Compound, Space group, System, Method, Remark, Result, expt.
GeO2, #46, -, PBE, doubtful, mh* (harmonic average over directions) 4.669 m₀, -
monoclinic ZrO2, P21/c, -, GLLB-SC, -, theoretical energy band gap 6.66 eV, band gap 5.5 eV
ZnAl2SiO6, #164, at 1.5 GPa, PBE+D3(BJ), -, mh* (harmonic average over directions) 1.372 m₀, -
NiIn2SnO6, P-6m2, -, PBE+U, -, theoretical energy band gap 0.00 eV, -
MgNb2O6, P42/mnm, -1.5% biaxial strain in the (001) plane, PBEsol, -, mh* (harmonic average over directions) 1.806 m₀; elastic strain energy 5.395 meV atom⁻¹; avg. in-plane stress (+ = tension) -4.805 GPa, -
CdCl2-type CoCl2, #166, +0.8% uniaxial strain along [11-20], vdW-DF-cx, -, largest local spin magnetic moment μ_spin 2.453 μB; elastic strain energy -0.048 meV atom⁻¹; tension-positive uniaxial stress -0.051 GPa, "unstrained CoCl2 (R-3m): ordered moment 3 μB (for Co, by neutron diffraction)"
InAl2PAs2, Imm2, -, HSE06@PBE, -, theoretical energy band gap 1.99 eV, -
NaLaHf2O6, #123, -, r2SCAN, -, density ρ 7.552 g/cm^3; nearest-neighbor distance averaged over all atoms 2.192 Å; unit-cell edge length a 4.052 Å; unit-cell edge length c 8.233 Å; Hf-site bond length averaged over the 6 nearest neighbours 2.050 Å, -
ordered In0.5Ga0.5Sb, #156, at 6 GPa, PBE, -, volume per atom 29.6 Å^3/atom, -
Ba2ZrTiO6, #99, -, LDA, doubtful: it includes the strain energy of another functional's geometry, energy per atom referenced to the P4/mmm structure 0.29 meV atom⁻¹, -
Cs2Pb2Cl3I3, #115, -, PBEsol, -, theoretical Eg^dir 1.878 eV, -
SrZrN2, #166, -0.8% biaxial strain in the (0001) plane, PBE, -, volume per atom 14.5 Å^3/atom, -